Simulation summary

monoclinic dirubidium molybdate, +2.25% uniaxial deformation along [100], cell otherwise fixed by PBEsol -> mean distance to the nearest neighbour 2.076 Å, shortest distance from Rb to its first shell of neighbours 2.821 Å, longest distance from Rb to its first shell of neighbours 3.284 Å
Mg6Zn2CN [P4/mmm] by PBE -> formation energy -0.1 eV per atom
MnZnTi2O6 [R3] by PBE -> volume 11 Å³ per atom
VCuI2H [P2/m] by r2SCAN -> calculated band gap 0.4 eV
ZrIrSi2 [Pmc21] by LDA -> volume 16 Å³ per atom
HgBiO2 [P6_3/mmc], 1.5 GPa by MACE-MPA-0 (machine-learned potential) -> volume 20 Å³ per atom
zinc-blende ZnSe by PBE+D3 -> shear modulus (Hill average) 28.41 GPa, Young's modulus (Hill average) 74.40 GPa, elastic constant C11 88.01 GPa, elastic constant C12 53.51 GPa, elastic constant C44 39.70 GPa; vs measured: shear modulus 29.1 GPa, Young's modulus 71 GPa (Kodak Irtran 4), C11 85.9 GPa (zinc blende), C12 50.6 GPa (298 K), C44 40.6 GPa (295 K, ultrasonic pulse echo)
GeSb2Te4 [R3m], +1.5% biaxial strain in the (0001) plane by rev-vdW-DF2 -> energy relative to the unstrained cell 2.721 meV/atom, mean in-plane stress, positive in tension 0.965 GPa
PtCu4Al2 [R3m] by EAM (force field) -> lowest optical phonon at the zone centre (negative if imaginary) 37.51 cm⁻¹
ScInAl2N4 [I-4], (001) in-plane biaxial strain of -3% by LDA -> volume 12 Å³ per atom
K3NbO8 [I-42m] by r2SCAN -> formation energy -1.6 eV per atom
wurtzite CuCl [P63mc], -0.5% biaxial strain in the (0001) plane by GFN1-xTB (tight binding) -> energy relative to the unstrained cell 0.235 meV/atom, mean in-plane stress, positive in tension -0.363 GPa
beta-cobalt metal by LDA -> volume 10 Å³ per atom; vs measured: volume 11.17 Å³/atom (diffraction)
In2AlSb3 [I-4m2] by PBEsol -> lowest optical phonon at the zone centre (negative if imaginary) 35.04 cm⁻¹
Hf2Zr2S3Se5 [P3m1], +2% biaxial strain in the (0001) plane by HSE06@PBE -> calculated band gap 1.3 eV
2H-CuInO2 [P63/mmc], +3% uniaxial strain along [0001], other dimensions held by PBEsol (remark: doubtful: the gap is so narrow that the bands may be crossed or inverted) -> calculated smallest direct gap 0.469 eV
CaPbHf2O6 [Pmm2] by PBE0@PBE -> calculated band gap 5.4 eV
Rb3CrF6 [I4/mmm] by PBEsol -> calculated band gap 1.9 eV
CoPdGeSi [Pmm2] by PBE -> mean Fermi velocity 3.496 10⁵ m/s
CsRbClI [P4mm], -1.2% biaxial strain in the (001) plane by GW (G₀W₀@LDA) -> calculated smallest direct gap 6.352 eV
greenockite (cadmium(II) sulfide) by PBE0 -> calculated band gap 2.8 eV; vs measured: band gap 2.4 eV (greenockite)
epsilon-tantalum mononitride [P-62m], (0001) in-plane biaxial strain of -3% by PBEsol -> energy relative to the unstrained cell 46.95 meV/atom, mean in-plane stress, positive in tension -22.61 GPa
MnFeCo [Fmm2] by RPBE (remark: doubtful: it includes the strain energy of another functional's geometry) -> formation energy 0.1 eV per atom
PtNiGeSi [Pm] by LDA -> volume 14 Å³ per atom
LiCaN [Pnma], (001) in-plane biaxial strain of -2% by vdW-DF -> volume 15 Å³ per atom
Sn2SSe2Te, sheet by PBE -> density of states within about 0.2 eV of the Fermi level 0.238 states/eV per atom
Hg6ZnSeTe6 [R3m], +1% uniaxial strain along [0001] by PBEsol -> lattice constant a 4.513 Å, lattice constant c 78.49 Å, density 7.603 g/cm³, mean distance to the nearest neighbour 2.763 Å, shortest distance from Zn to its first shell of neighbours 2.642 Å, longest distance from Zn to its first shell of neighbours 2.665 Å
Pd5In [Pmm2] by LDA -> volume 15 Å³ per atom
IrPt2 [Immm] by LDA (remark: doubtful: the average over energy may be far from the value at the Fermi level itself, and can even change the other way) -> density of states within about 0.2 eV of the Fermi level 1.722 states/eV per atom
Ta2TiC3 [Immm] by r2SCAN -> density of states within about 0.2 eV of the Fermi level 0.291 states/eV per atom
InPbSi [P6_3/mmc], same cell size and shape as LiPbSi by r2SCAN -> mean distance to the nearest neighbour 2.903 Å, mean distance from the In site to its 14 nearest neighbours 3.193 Å
BiSbSeTe2 [R3m] by PET-MAD-S 1.6+D3(BJ) (machine-learned potential) -> formation energy -0.3 eV per atom